Simulation summary

With r2SCAN+rVV10, we obtain for Rb₂MgSnS₄ (space group I4̄, #82) a volume of 28.9 Å³ per atom.

With DFT (r2SCAN), we obtain for Y₃Mn₂C₆ (space group P6₃/m, #176) a volume of 12.9 Å³ per atom.

With r2SCAN+rVV10, we obtain for Cs3NpS4 (space group Cmmm) a volume of 34.5 Å³ per atom.

Calculations on Rb2NiPt2Se4 (space group Fmmm) with r2SCAN+rVV10 yield a volume of 26.1 Å³ per atom.

Calculations on Y₂IrAgAl₄ (space group Amm2, #38) with DFT (r2SCAN) yield a volume of 19.3 Å³ per atom.

With DFT (r2SCAN), we obtain for Ca3Ir7B2 (space group R-3m) a volume of 15.7 Å³ per atom.

Calculations on Sr₂Ca₆Au (space group Fm3̄m, #225) with DFT (r2SCAN) yield a volume of 42.9 Å³ per atom.

With DFT (r2SCAN), we obtain for Mg3ScS4 (space group I4/mmm) a volume of 17.8 Å³ per atom.

With DFT (r2SCAN), we obtain for K3Pm2SmO6 (space group C2/m) a volume of 17.3 Å³ per atom.

With DFT (r2SCAN), we obtain for Sr₂Ru₂Ge₂N (space group C2/m, #12) a volume of 20.1 Å³ per atom.

Calculations on Ho₆Ni₂Ga (space group Immm, #71) with DFT (r2SCAN) yield a volume of 23.8 Å³ per atom.

With DFT (r2SCAN), we obtain for TiCuIn (space group P63/mmc) a volume of 16.7 Å³ per atom.

With r2SCAN+rVV10, we obtain for NdSb (space group Fm3̄m, #225) a volume of 32.3 Å³ per atom. As measured, NdSb (Fm-3m) has a volume of 31.82 Å³/atom (diffraction).

With DFT (r2SCAN), we obtain for La₄IrSi (space group P2₁/m, #11) a volume of 30.4 Å³ per atom.

Calculations on K₂NdSmS₄ (space group P2/m, #10) with r2SCAN+rVV10 yield a volume of 27.0 Å³ per atom.

With DFT (r2SCAN), we obtain for ZrPtAl (space group Pnma, #62) a volume of 17.7 Å³ per atom.

With DFT (r2SCAN), we obtain for V₃Pd₄ (space group P6/mmm, #191) a volume of 14.1 Å³ per atom.

With DFT (r2SCAN), we obtain for NaLiAlF₅ (space group C2/c, #15) a volume of 11.3 Å³ per atom.

With r2SCAN+U+rVV10, we obtain for CoCm7Cl12 (space group R-3) a volume of 29.4 Å³ per atom.

Calculations on Ti₃Ni₂Al (space group Pmc2₁, #26) with DFT (r2SCAN) yield a volume of 14.5 Å³ per atom.

With DFT (r2SCAN), we obtain for ZrTiAs₂Te₂ (space group Imm2, #44) a volume of 21.7 Å³ per atom.

Calculations on ErMn6Ge6 (space group P6/mmm) with DFT (r2SCAN) yield a volume of 14.4 Å³ per atom.

Calculations on CaLaAgSi₃ (space group Fmmm, #69) with DFT (r2SCAN) yield a volume of 22.2 Å³ per atom.

With DFT (r2SCAN), we obtain for IrPtIn₂ (space group P4/mmm, #123) a volume of 17.2 Å³ per atom.

With DFT (r2SCAN), we obtain for Ti2NiZn (space group P4mm) a volume of 14.2 Å³ per atom.

Calculations on Ag₂Cu₂F₅ (space group Imma, #74) with r2SCAN+U yield a volume of 12.8 Å³ per atom.

With r2SCAN+U, we obtain for Ni₂PdTiO₆ (space group R3, #146) a volume of 10.2 Å³ per atom.

With r2SCAN+rVV10, we obtain for Sr₂PbBiP (space group P2₁/m, #11) a volume of 35.3 Å³ per atom.

Calculations on C14 Laves phase ErTc₂ with DFT (r2SCAN) yield a volume of 17.9 Å³ per atom.

Calculations on Cd₂OSe (space group Cmc2₁, #36) with DFT (r2SCAN) yield a volume of 20.3 Å³ per atom.

Calculations on YPd₅As (space group P4/mmm, #123) with DFT (r2SCAN) yield a volume of 16.9 Å³ per atom.

With DFT (r2SCAN), we obtain for Mg6Cu7 (space group R-3m) a volume of 15.1 Å³ per atom.